Computed values

Ga₂PSe (P6₃mc) was studied in DD-RSH-CAM with spin-orbit coupling, where its calculated smallest vertical gap relative to the band gap E_g, both from DD-RSH-CAM equals 0.00 eV.
Within r²SCAN, YBiAl₂O₆ (Pmn2₁) is found to have a calculated density of 7.07 g/cc and a cohesive energy of the solid of 6.00 eV/atom.
SnGeSiO6 (P312) was studied in MPB, on r²SCAN with the gap of HSE06, where its minimum wavelength for anomalous GVD in a waveguide equals 550 nm.
TlGa₁₃Te₂₀ (R3) (temperature: 300) was studied in r²SCAN+rVV10, where its c-axis lattice thermal conductivity at 300 K from the Boltzmann transport equation with r2SCAN equals 0.83 W/mK.
Within r²SCAN, GdScO₃ (Pnma) is found to have an average volume per atom of 12 Å³/atom. In experiments on GdScO3 (Pnma), the volume is 12.47 Å³/atom (diffraction).
AgHgZn (I4mm) was studied in r²SCAN+rVV10, where its a-axis plasma frequency equals 8.60 eV, its unscreened plasma frequency along b equals 8.60 eV, its plasma frequency ω_p along c equals 6.98 eV and its largest plasma energy ħω_p along any direction equals 8.60 eV.
Within r²SCAN, rhombohedral NaN₃ is found to have a calculated density of 1.88 g/cc, a formation energy ΔE_cp relative to the most competing phases of -18 meV/atom and a cohesive energy of the solid of 3.99 eV/atom. As measured, NaN3 (R-3m) has a density of 1.846 g/cm³ (F5_1, trigonal).
SiBO3 (R3) was studied in r²SCAN, where its average volume per atom equals 13 Å³/atom.
Within r²SCAN+U, CuPtO₂ (Pmna) (temperature: 300) is found to have a four-phonon contribution to the total scattering rate of heat-carrying phonons at 300 K (BTE, r2SCAN+U) of 13.7 %, a phonon mean free path at 50% cumulative lattice thermal conductivity at 300 K (BTE, r2SCAN+U) of 193.9 nm and a r2SCAN+U isotope effect P = κ_pure/κ_nat − 1 on the lattice thermal conductivity at 300 K of 2.3 %.
Within r²SCAN0, Lu₂ZrO₅ (Cmc2₁) is found to have an average volume per atom of 15 Å³/atom.
Mn4AsTe3 (P-43m) was studied in r²SCAN, where its average volume per atom equals 29 Å³/atom.
Within Boltzmann equation in PET-MAD, on a structure that the potential relaxed and DFT didn't, KInBiSb₂P (Pnma) (temperature: 300) is found to have a directionally averaged lattice contribution to the thermal conductivity at 300 K (MLFF + BTE) of 1.41 W/mK, a MLIP-BTE lattice thermal conductivity κ_L in the best-conducting direction at 300 K of 2.93 W/mK, a lattice thermal conductivity along the least conductive direction at 300 K (BTE, machine-learned potential) of 0.54 W/mK, a ratio of κ_L along the most conductive direction to that along the least conductive at 300 K (Boltzmann transport, ML interatomic potential) of 5.39, an average isotopically pure lattice thermal conductivity at 300 K (BTE, machine-learning potential) of 1.42 W/mK and an average phonon broadening relative to mode frequency at 300 K from the BTE with a machine-learning force field of 1.73 %.
Within vdW-DF-cx, Rh₃Ge₂Sb (P6/mmm) is found to have a calculated density of 9.35 g/cc, a formation energy ΔE_cp relative to the most competing phases of 166 meV/atom and an electronic density of states at the Fermi level N(E_F) of 0.43 per eV per atom.
Within r²SCAN, β-MoB₂ (R-3m) is found to have an average volume per atom of 9 Å³/atom. When MoB2 (P6/mmm) is measured, the volume is 8.27 Å³/atom (diffraction).
Within an optimally tuned hybrid (PBE-based), CuAu-ordered Ga₀.₅Al₀.₅N (P-4m2) is found to have a tuned SR EXX fraction of 25.7 % and a Wannier function spread (tuning orbital) of 1.39 Å².
Within r²SCAN, Tl2Pb2O3 (I213) is found to have an E_f of -1.0 eV/atom.
K2Au3 (Immm) was studied in PBEsol, where its E_f equals -0.3 eV/atom.
Bi₆O₆TeBr₄ (R-3m) was studied in HSE06, where its calculated minimum direct energy gap equals 2.15 eV, its calculated density equals 7.38 g/cc and its formation energy ΔE_cp relative to the most competing phases equals 140 meV/atom.
K₃Ni₂O₄ (Cmcm) (temperature: 300) was studied in Boltzmann equation in PET-OMat, on a structure that the potential relaxed and DFT didn't, where its average phonon broadening relative to mode frequency at 300 K from the BTE with a machine-learning force field equals 2.87 %, its relative weight of the Wigner coherence term in κ_lat at 300 K (BTE with an ML interatomic potential) equals 15.46 %, its fractional four-phonon scattering rate Γ_4/Γ_tot of heat-carrying phonons at 300 K from the Boltzmann transport equation (BTE) using an ML interatomic potential equals 10.6 % and its phonon mean free path at which the normalized cumulative κ_L reaches 0.5 (BTE with an MLFF, T = 300 K) equals 6.6 nm.
Within r²SCAN+DMFT at 600 K, paramagnetic, VW₆O₁₂ (R3) (double counting: following, kelvin: 600) is found to have a band gap of the paramagnetic state from DMFT of 1.9 eV, a largest long-lived local moment of the paramagnet along a single axis from dynamical mean-field theory of 2.86 Bohr magnetons and a largest equal-time local moment along one axis in DMFT of 2.97 Bohr magnetons.
Within HSE06+D3, Bi2SiTe4 (R-3m) is found to have an average volume per atom of 30 Å³/atom.
Cs2HgZn2SiTe6 (C2/c) was studied in r²SCAN+rVV10, where its magnetic moment per atom equals 0.0 Bohr magnetons per atom.
LiSc₂HfO₂N₂ (R-3m) was studied in r²SCAN+rVV10, where its average volume per atom equals 11 Å³/atom.
Within r²SCANh, CuTaO₃ (R-3c) is found to have an average volume per atom of 11 Å³/atom.
Within r²SCAN, with independent particles, MoAlSi (P3112) is found to have a k_film(365 nm) of 2.11 and a refractive index n of the film at 365 nm of 4.03.
NaMgPdAgSb₂ (R3m) was studied in r²SCAN+rVV10, where its modulus of rigidity equals 24 GPa and its modulus of elasticity equals 63 GPa.
Al₂WSiON₄ (P3m1) was studied in Boltzmann equation in r²SCAN+rVV10, where its r2SCAN BTE coherent share of κ_lat at 300 K equals 0.06 %, its κ_lat anisotropy (most conductive over least conductive direction) at T = 300 K in r2SCAN with a dispersion correction equals 41.1, its lowest directional κ_L at 300 K (r2SCAN, phonon BTE) equals 4.35 W/mK, its r2SCAN+vdW average phonon linewidth-to-frequency ratio at 300 K equals 0.2 % and its r2SCAN BTE lattice thermal conductivity at 300 K, averaged over x, y and z equals 120.67 W/mK.
Cu6Cr3RhMo4O24 (R-3) was studied in HSE06, where its calculated minimum direct energy gap equals 1.93 eV.
Within r²SCAN, Bi3SbS6 (C2/m) is found to have a calculated density of 5.42 g/cc, a formation energy ΔE_cp relative to the most competing phases of 32 meV/atom and a cohesive energy of the solid of 3.08 eV/atom.
Within r²SCAN, ZrTi₂B₆ (P6/mmm) is found to have a bulk resistivity at room temperature of 6 μΩ-cm.
MgRhB4 (Cmmm) was studied in LDA, where its bulk modulus equals 223 GPa.
Within r²SCAN+rVV10, the (1 1 0) Li₃SnGe₂ surface (I4₁/a) is found to have an electron work function of 3.8 eV.